{"formula": "ordered In0.5Ga0.5N", "sg": "Pmc2_1, orthorhombic", "case": "-0.5% uniaxial strain along [001]", "xc": "HSE06@PBE", "calculated Eg [eV]": 1.43, "experimental value": "In0.5Ga0.5N (alloy, wurtzite, P63mc): band gap = 1.75 eV (film, 295 K, optical absorption)"}
{"formula": "Co3Fe2Mn", "sg": "Cmmm, orthorhombic", "xc": "MEAM (force field)", "lowest ω_opt(Γ) (< 0 if imaginary) [cm^-1]": 72.62}